compound	symmetry	method	formation enthalpy [eV/atom]	experiment
Pd3InSnS2	R-3m	r²SCAN	-0.5	-
orthorhombic Cs2NaGaAs2	Ibam	vdW-DF3-opt2	-0.6	-
LiNbMoO6	R3	r²SCAN	-2.5	-
monoclinic Co3ScO6	C2/m	r²SCAN	-1.9	-
orthorhombic Ag2InS2I	Cmc2_1	r2SCAN+rVV10	-0.4	-
Ru3P2	Pn-3m	r²SCAN	-0.3	-
tetragonal Ca2BN2	I4/mmm	r²SCAN	-1.1	-
RbSbF6	R-3	r²SCAN	-2.8	-
monoclinic ThC4	C2/m	r²SCAN	0.3	-
orthorhombic SnClF (tin(II) chloride fluoride)	Pnma	optB86b-vdW	-1.8	-
monoclinic Ca3Al2P4	C2/c	r²SCAN	-1.2	-
empressite (AgTe)	-	r2SCAN+rVV10	-0.1	-
tetragonal Nb2CuBe2	P4/mbm	r²SCAN	-0.1	-
rhombohedral LuGaS2	R3m	r²SCAN	-1.5	-
monoclinic CsSbO2	C2/c	r²SCAN	-1.6	-
Zn2SeCl2	P-4m2	r2SCAN+rVV10	-1.2	-
Ti2GeSi3	C2	r²SCAN	-0.5	-
tetragonal MgPt	P4/mmm	r²SCAN	-0.9	MgPt (P213): formation enthalpy -157 kJ/mol (give or take 0.022, at 298 K, by solution calorimetry)
triclinic GaNbOCl5	P-1	r²SCAN	-1.7	-
hexagonal KLi3Bi2	P6_3/mmc	r²SCAN	-0.5	-
tetragonal CaPdH	P4/mmm	r²SCAN	-0.6	-
triclinic K3Na3(NO2)Br5	P1	r²SCAN	-1.6	-
tetragonal Lu2BC2	I4/mmm	PBE	-0.5	-
KNiO2	I-42d	r2SCAN+U	-1.2	-
FeB-type YNi	Pnma	r²SCAN	-0.4	-
hexagonal VNi3	P6_3/mmc	r²SCAN	-0.2	-
monoclinic AgC4N3 (silver tricyanomethanide)	P2_1/m	r2SCAN+D4	0.5	-
tetragonal Hf4Ta3H	I-4m2	r²SCAN	0.0	-
cubic NaSr4B3N6	Im-3m	r²SCAN	-1.3	-
tetragonal La4Th	I4/m	r²SCAN	0.0	-
tetragonal Zr2Rh	I4/mmm	r2SCAN+rVV10	-0.6	-
RaCaBi	I4/mmm	r2SCAN+rVV10	-1.0	-